Computed values

An Al_Sn center in AgCu4Sn (F-43m) (1 in 4) was studied in PBEsol, where its average DOS within approximately ±0.4 eV of the Fermi level equals 0.371 states/eV per atom.
Mg6Cd2Zn4Te3S9 (Pm) was studied in PBEsol, where its conduction-band effective mass equals 0.16 m0.
Within r²SCAN, a two-dimensional crystal of MoSeTe (P63mc) (1 layer) is found to have a computed smallest valence-to-conduction band gap at the same k-point of 1.407 eV.
An As_Se center (next to 1 Cd and 3 Hg) in ordered Cd0.5Hg0.5Se0.75Te0.25 (P3m1) (1 in 12) was studied in r²SCAN+SOC (remark: doubtful: it includes the strain energy of another functional's geometry), where its substitution energy equals 1.32 eV.
Within EAM (force field), W3Ag (Immm) (remark: doubtful: it relaxed to a cell whose proportions differ from the given one's by over 8%) is found to have an incompressibility of 274 GPa.
In the lab, HoTiGe (P4/nmm) shows an ordered moment of 10 μB (for Ho, 2 K, neutron powder diffraction). HoTiGe (P4/nmm) was studied in r²SCAN, where its average DOS within approximately ±0.2 eV of the Fermi level equals 0.736 states/eV per atom, its spin polarisation in the vicinity of the Fermi level equals -0.59 % and its largest atomic spin magnetic moment equals 4.093 μ_B.
Within r²SCAN+D3(BJ), an In_i× center in Sr2Pd3InSn4 (P-4m2) (30-atom cell, from the pure elements) is found to have a formation energy E_f of 0.82 eV.
Within PBEsol, ordered Pt2ZnSi0.75Ge0.25 (Cm) is found to have a formation enthalpy of -0.55 eV atom⁻¹.